PBEsol run on TlNaO2 (space group R-3m), at 4.5 GPa finished: volume per atom = 13 Å³/atom
PBEsol run on wurtzite AlN (space group P63mc), +1% biaxial strain in the (0001) plane finished: a-axis lattice constant = 3.146 Å, c = 4.958 Å, density = 3.203 g cm⁻³, nearest-neighbor distance averaged over all atoms = 1.904 Å, minimum first-shell coordination distance d_min of N = 1.904 Å, maximum distance from N to its first-shell neighbors = 1.908 Å; vs experiment: unstrained AlN (wurtzite, P63mc): a = 3.112, c = 4.982 Å, density 3230 kg/m³, or 3.23 g/cm³ (300 K)
r2SCAN run on hafnium mononitride (space group P6_3/mmc) finished: electrical resistivity at 300 K = 17 μΩ·cm; vs experiment: HfN (Fm-3m): resistivity 33 μΩ cm (295 K, handbook value)
PBEsol run on TiNbN2 (space group P4/nmm) finished: formation energy per atom = -1.5 eV per atom
PBEsol run on rock salt strontium selenide (space group Fm-3m), at 8 GPa finished: compression modulus = 78 GPa; vs experiment: SrSe (Fm-3m) at ambient pressure: bulk modulus 45.2 GPa (powder)
PBEsol run on Sc2Si (space group P6_3/mmc), on the lattice of Sc2Al finished: nearest-neighbor distance averaged over all atoms = 2.881 Å, average nearest-neighbor distance at the 11-coordinate Si site = 3.056 Å
PBEsol run on InSbNAs (space group P3m1), on the lattice of InGaNAs finished: N(E) within ~0.2 eV of E_F = 0.352 states/eV per atom
PBEsol run on B2 ZnAu (space group Pm-3m) finished: formation energy per atom = -0.2 eV per atom; vs experiment: formation enthalpy -46.1 kJ/mol, or -0.239 eV/atom (298 K)